PBE0@PBE run on monoclinic YIn2N3 (C2/c), (001)-plane biaxial strain: -4.5% finished: computed band gap = 2.77 eV
GW (G₀W₀@PBE) run on InGa4As5 (I-4) finished: computed band gap = 0.99 eV; vs experimental value: Ga0.8In0.2As (alloy, F-43m): band gap = 1.13 eV (film, 300 K, direct; epitaxial single crystal on (100) GaAs, n = 1e17-1e18 cm-3, electroreflectance)
PBE0@PBE run on CdSnO3 (C2/m) finished: computed band gap = 2.92 eV; vs experimental value: CdSnO3 (Pnma): band gap = 3.0 eV (powder)
PBEsol run on monoclinic MgCd3Zn4O8 (Pm), under uniaxial strain of +2.25% in the [001] direction, other dimensions fixed finished: computed band gap = 0.25 eV